Computed values

Q: What does PBEsol give for hexagonal InGaO3 (space group P63/mmc) (+2% biaxial strain in the (0001) plane) (remark: without LO-TO splitting)?
A: The top zone-centre optical mode is 654 1/cm.

Task: estimate the r2SCAN result for Ag2ScAlO4 (space group P-3m1) (remark: without LO-TO splitting).
Answer: top zone-centre optical mode 730 1/cm

Q: What does GFN1-xTB (tight binding) give for orthorhombic ordered Si0.5Sn0.5 (space group #51) (-1% uniaxial strain parallel to [010]) (remark: without LO-TO splitting)?
A: The top zone-centre optical mode is 461 1/cm.

Task: estimate the PBEsol result for tetragonal intermetallic LiIn (space group #123) (remark: without LO-TO splitting).
Answer: top zone-centre optical mode 304 1/cm

Q: What does PBE+D3 give for trigonal SrCd2As2 (strontium cadmium arsenide) (space group #164) (biaxially strained by +2.4% in the (0001) plane) (remark: without LO-TO splitting)?
A: The top zone-centre optical mode is 156 1/cm.

Task: estimate the PBEsol result for SnSi3O8 (space group Immm) (+3% biaxial strain in the (010) plane, other dimensions held) (remark: without LO-TO splitting).
Answer: top zone-centre optical mode 833 1/cm

Q: What does PBE+D3(BJ) give for hexagonal ordered W0.5Mo0.5SSe (space group #187) (biaxially strained by +1% in the (0001) plane) (remark: without LO-TO splitting)?
A: The top zone-centre optical mode is 450 1/cm.

Task: estimate the PET-OMat-S (machine-learned potential) result for Al2NP (space group P3m1) (-1% biaxial strain in the (0001) plane) (remark: without LO-TO splitting).
Answer: top zone-centre optical mode 639 1/cm

Task: estimate the r2SCAN+rVV10 result for BN (space group P-6m2) (-1.6% biaxial strain in the (0001) plane) (remark: without LO-TO splitting).
Answer: top zone-centre optical mode 1458 1/cm
Measurements on unstrained BN (hexagonal layered (h-BN), P63/mmc) find a highest zone-centre phonon of 1365 cm⁻¹ (powder, Raman spectroscopy).

Q: What does rev-vdW-DF2 give for orthorhombic lead monoselenide (PbSe) (space group #63) (+2.4% uniaxial strain parallel to [100]) (remark: without LO-TO splitting)?
A: The top zone-centre optical mode is 138 1/cm.

Q: What does PET-OMat-S (machine-learned potential) give for tetragonal aluminum orthoarsenate (AlAsO4) (space group #113) (remark: without LO-TO splitting)?
A: The top zone-centre optical mode is 769 1/cm.

Task: estimate the PET-MAD-S 1.6 (machine-learned potential) result for monoclinic ordered Ge2SbBr0.5I0.5 (space group #8) (remark: without LO-TO splitting).
Answer: top zone-centre optical mode 171 1/cm